Compound; Space group; Case; Functional; Remark; Result; observed
Au2SnSb; P4/mmm, #123; +1.6% strain applied along the [110] axis; MS-PBEl; -; "DOS near EF (about ±0.2 eV) 0.439 states/eV per atom; average vF 11.56 10⁵ m/s; E(ε) − E(0) 2.931 meV per atom; longitudinal stress in uniaxial tension (+) or compression (−) 2.536 GPa"; -
ordered Rb1.5K0.5SrPb; Pm, #6; -; PET-OMAD-S (machine-learned potential); without LO-TO splitting; top zone-centre optical mode 139 1/cm; -
SO2; Aea2, #41; 2 GPa; PET-OMat-S+D3(BJ) (machine-learned potential); -; average volume per atom 15.6 Å³ per atom; SO2 (Aea2) at ambient pressure: volume 18.45 Å³/atom (143 K, diffraction)
TaTiSi; P-62m, #189; -; r²SCAN; -; DOS near EF (about ±0.2 eV) 0.766 states/eV per atom; -
InAl2N2As; P3m1, #156; -; LAK; -; "absorption index k at 589 nm 2.361; refractive index at a wavelength of 193 nm 1.459; absorption index k at 193 nm 1.137"; -
CdAsI; P21/m; on the lattice of CdSbI; rVV10; -; "DOS near EF (about ±0.2 eV) 0.234 states/eV per atom; G_VRH 5.85 GPa; E_VRH 13.59 GPa; ν (Hill average) 0.161"; -
orthorhombic In2W3O12; -; (001) in-plane biaxial strain of +1.5%; r²SCAN+D3(BJ)+SOC; -; average volume per atom 18.7 Å³ per atom; unstrained In2W3O12 (Pbcn): volume 18.38 Å³/atom (diffraction)
ordered KGeBr2I0.5Cl0.5; Pm, #6; -; r²SCAN; -; calculated bandgap energy 2.77 eV; -
ordered AgSn0.5Ge0.5Te2; Fmm2, #42; -; PBEsol; -; heat of formation -0.03 eV atom⁻¹; -
Y2Sc2InN5; C2/m; -; SCAN+rVV10; -; "strong-absorption onset (α = 10 μm⁻¹) 2.334 eV; reflectance R at λ = 589 nm 30.01 %; refractive index at a wavelength of 589 nm 3.408; absorption index k at 589 nm 0.214; refractive index at a wavelength of 193 nm 2.444; absorption index k at 193 nm 1.600"; -
Ti5Cu6Al; Immm, #71; (010) in-plane biaxial strain of +1.6%; r²SCAN; -; "unit-cell parameter a 4.266 Å; length of lattice vector b 6.297 Å; lattice parameter c 12.67 Å; ρ 6.320 g/cm^3; ⟨dNN⟩ 2.562 Å; shortest bond length from Ti to its first coordination sphere 2.580 Å"; -
ordered Ba0.25Ca0.75O; Cmmm, #65; 4.5 GPa; PBEsol+D3; -; calculated bandgap energy 2.57 eV; -
Cu2ZnO4; I41/a, #88; -; LDA; -; calculated bandgap energy 0.52 eV; -
ordered Mo0.5W0.5S1.25Te0.75; P3m1, #156; -; mBEEF; doubtful: it includes the strain energy of another functional's geometry; heat of formation -0.52 eV atom⁻¹; -
CsHI2; I4/mcm, #140; -1% strain applied along the [100] axis; SevenNet-0 (machine-learned potential); -; average volume per atom 45.9 Å³ per atom; -
Sr2HgGe; Fm-3m, #225; -; r²SCAN; -; "strong-absorption onset (α = 10 μm⁻¹) 0.458 eV; refractive index at a wavelength of 589 nm 1.778"; -
LaCaPS; R-3m, #166; -; PET-MAD-S 1.6 (machine-learned potential); -; heat of formation -1.87 eV atom⁻¹; -
Ti5Mo6Cu; Immm, #71; -; EAM (force field); without LO-TO splitting; top zone-centre optical mode 295 1/cm; -
BaSeP2O8; C2/m, #12; (001) biaxial strain, ε∥ = -4.5%, ε⊥ = 0; DD-r²SCANH; -; calculated bandgap energy 5.25 eV; -
FeRu4In5; P4/mmm, #123; 10 GPa; MS-PBEl; -; net magnetization 0.26 μ_B/atom; -
MgCd3SeTe3; P3m1; -2.4% biaxial strain in the (0001) plane; PET-OMat-S (machine-learned potential); -; average volume per atom 33.2 Å³ per atom; -
FeTi2Ga2; P4/mbm, #127; (001) in-plane biaxial strain of -1.5%; r²SCAN; -; net magnetization 0.24 μ_B/atom; -
ScPt5Sb; P4/mmm, #123; -; r²SCAN; -; "ρ 15.66 g/cm^3; ⟨dNN⟩ 2.722 Å; unit-cell parameter a 4.023 Å; lattice parameter c 7.479 Å; average distance from the Pt site to its first coordination shell 2.803 Å"; -
Pt5Cu2Al7; Cmmm, #65; (001) in-plane biaxial strain of -1.6%; r²SCAN; -; "longest Cu bond length in the first coordination shell 2.851 Å; ε⊥ (normal to the (001) plane) 2.212 %"; -
SrPd5; F-43m, #216; -; RPA@r²SCAN; doubtful: it includes the strain energy of another functional's geometry; heat of formation -0.25 eV atom⁻¹; -
Pb2ZnO2Cl2; C2/m, #12; -; HLE17; -; calculated Eg^dir 3.553 eV; -
SrCu; R-3m, #166; (0001) in-plane biaxial strain of +1.5%; r²SCAN; -; average volume per atom 31.9 Å³ per atom; -
Sn2BiScSe2S3; Cm, #8; (001) in-plane biaxial strain of +1.2%; PBEsol; -; calculated Eg^dir 0.509 eV; -
cubic CaRuO3; Pm-3m; -; optB88-vdW; doubtful; heat of formation -2.00 eV atom⁻¹; -
MnRh2In; P4/mmm, #123; (001) in-plane biaxial strain of +1%; PBEsol; -; average volume per atom 14.9 Å³ per atom; -
PbMgSn2S4; Cmmm, #65; -; TM; -; average volume per atom 22.8 Å³ per atom; -
Ni3Si; Pm-3m, #221; -; PBEsol+DMFT; -; calculated bandgap energy 0.00 eV; band gap 0 eV (metallic, no gap)